AgLi5AlSn [R3m], neutral Ag-on-Sn antisite, 32-atom cell / PBEsol / density of states N(E) averaged over approximately E_F ± 0.4 eV 0.343 states/eV per atom
Pt8GeSi3 [C2/m], neutral Ge-on-Pt antisite (next to 2 Ge, 6 Pt and 2 Si), 24-atom cell / PBEsol / density of states N(E) averaged over approximately E_F ± 0.4 eV 0.358 states/eV per atom
WC-type niobium(III) nitride, S on the N site, 25% S / PBE / density of states N(E) averaged over approximately E_F ± 0.4 eV 0.265 states/eV per atom
Nd2NiO4 [I4/mmm] / PBEsol / density of states N(E) averaged over approximately E_F ± 0.4 eV 1.752 states/eV per atom / degree of spin polarisation around E_F 88.14 % / maximum local spin moment 2.674 μ_B; vs observed: Nd2NiO4 (P42/ncm): ordered moment = 3.2 μB (for Nd, at 1.5 K, by neutron diffraction, on a polycrystal)
GaBSb2 [R3m], Ge on the Ga site, 25% Ge / PBE / density of states N(E) averaged over approximately E_F ± 0.4 eV 0.204 states/eV per atom
Ag2Al5 [R-3m], neutral Al vacancy (site 2 of 3), 28-atom cell / PBEsol / density of states N(E) averaged over approximately E_F ± 0.4 eV 0.344 states/eV per atom
TiVFe2 [P4/mmm], Sc on the Ti site, under +1% of biaxial strain in the (001) plane, 25% Sc / PBE (remark: doubtful) / density of states N(E) averaged over approximately E_F ± 0.4 eV 0.830 states/eV per atom / degree of spin polarisation around E_F 36.70 %
ZrMoS3Te [P3m1] / LDA (remark: doubtful) / density of states N(E) averaged over approximately E_F ± 0.4 eV 0.221 states/eV per atom
WNbO4 [Cmmm], N on the O site (next to 1 Nb and 2 W), 25% N / PBEsol / density of states N(E) averaged over approximately E_F ± 0.4 eV 0.495 states/eV per atom
SnGe [P6_3mc], P on the Ge site, 1 in 18 / r2SCAN (remark: doubtful) / density of states N(E) averaged over approximately E_F ± 0.4 eV 0.126 states/eV per atom
AgMgZn [Cmcm] / WC / density of states N(E) averaged over approximately E_F ± 0.4 eV 0.284 states/eV per atom
calcium iron arsenide [Fmmm] / LAK (remark: doubtful) / density of states N(E) averaged over approximately E_F ± 0.4 eV 0.566 states/eV per atom
ZrTiSi2 [Pmn2_1], neutral Ti vacancy, 32-atom cell / LDA / density of states N(E) averaged over approximately E_F ± 0.4 eV 0.455 states/eV per atom
TaWMoP3 [Amm2] / LDA / density of states N(E) averaged over approximately E_F ± 0.4 eV 0.411 states/eV per atom
LuAl3 [P63/mmc], Pb substituting for Al, 1 in 18 / LAK / density of states N(E) averaged over approximately E_F ± 0.4 eV 0.301 states/eV per atom
Ga2NAs [R3m], Sn on the N site, 1 in 7 / r2SCAN / density of states N(E) averaged over approximately E_F ± 0.4 eV 0.134 states/eV per atom
GaAl5N3As3 [P3m1], Hg on the Al site (site 5 of 5), 5% Hg / r2SCAN / density of states N(E) averaged over approximately E_F ± 0.4 eV 0.076 states/eV per atom
TaW [P2/m] / PBEsol / density of states N(E) averaged over approximately E_F ± 0.4 eV 0.729 states/eV per atom
HfRhSi [P-62m] / LDA / density of states N(E) averaged over approximately E_F ± 0.4 eV 0.555 states/eV per atom
Na4CaCS [P-6m2], neutral C-on-S antisite, 28-atom cell / PBEsol (remark: doubtful) / density of states N(E) averaged over approximately E_F ± 0.4 eV 0.373 states/eV per atom
HfZr3Ge4Si4 [C222] / PBE / density of states N(E) averaged over approximately E_F ± 0.4 eV 0.326 states/eV per atom
MgCu4Sn [F-43m] / PBEsol+SOC / density of states N(E) averaged over approximately E_F ± 0.4 eV 0.194 states/eV per atom
Te3Se [Im-3m] / PBE+D3 / density of states N(E) averaged over approximately E_F ± 0.4 eV 0.563 states/eV per atom
TiMoAl6 [P4/mmm], W substituting for Ti, under -1.2% of biaxial strain in the (001) plane, 1 in 4 / PBEsol / density of states N(E) averaged over approximately E_F ± 0.4 eV 0.344 states/eV per atom
CSi3 [R3m], neutral Si vacancy (next to 4 Si), 28-atom cell / PBEsol (remark: doubtful) / density of states N(E) averaged over approximately E_F ± 0.4 eV 0.175 states/eV per atom
TaW2MoS8 [P-6m2], Te on the S site (site 4 of 4), 1 in 24 / PBEsol / density of states N(E) averaged over approximately E_F ± 0.4 eV 0.189 states/eV per atom
fcc elemental magnesium / revTPSS (remark: doubtful: the k-mesh, or the interpolation on it, may be too coarse) / density of states N(E) averaged over approximately E_F ± 0.4 eV 0.458 states/eV per atom
Ti8C5 [R-3m], Sc on the Ti site (3-fold site), 1 in 16 / LDA (remark: doubtful: the average over energy may be far from the value at the Fermi level itself, and can even change the other way) / density of states N(E) averaged over approximately E_F ± 0.4 eV 0.543 states/eV per atom
CdI2-type platinum(IV) selenide, neutral Se-on-Pt antisite, under -1.5% of biaxial strain in the (0001) plane, 27-atom cell / PBE+D3(BJ) / density of states N(E) averaged over approximately E_F ± 0.4 eV 0.261 states/eV per atom
MoRe3S4Te4 [R3m] / SCAN (remark: doubtful) / density of states N(E) averaged over approximately E_F ± 0.4 eV 0.251 states/eV per atom
TaNbVN3 [P3m1], Na on the Ta site, 1 in 4 / r2SCAN / density of states N(E) averaged over approximately E_F ± 0.4 eV 0.322 states/eV per atom
TaNbC2 [R-3m], W on the Nb site, 1 in 7 / rev-vdW-DF2 / density of states N(E) averaged over approximately E_F ± 0.4 eV 0.344 states/eV per atom